Computed values

| crystal | symmetry | theory | atomic volume [Å3/atom] | expt. |
|---|---|---|---|---|
| BaCaZr2O6 | I-42m | PBEsol | 14 | - |
| Zn$_3$As$_2$P$_4$ | P$\bar{4}$3m, No. 215 | PBE | 21 | - |
| beta-ZnP$_2$ | P2$_1$/c, No. 14 | PBE | 20 | ZnP2 (P41212): volume 19.99 Å³/atom (diffraction) |
| ordered In$_{0.25}$Ga$_{0.75}$P$_{0.5}$Sb$_{0.5}$ | Fmm2, No. 42 | SevenNet-l3i5 (machine-learned potential) | 26 | - |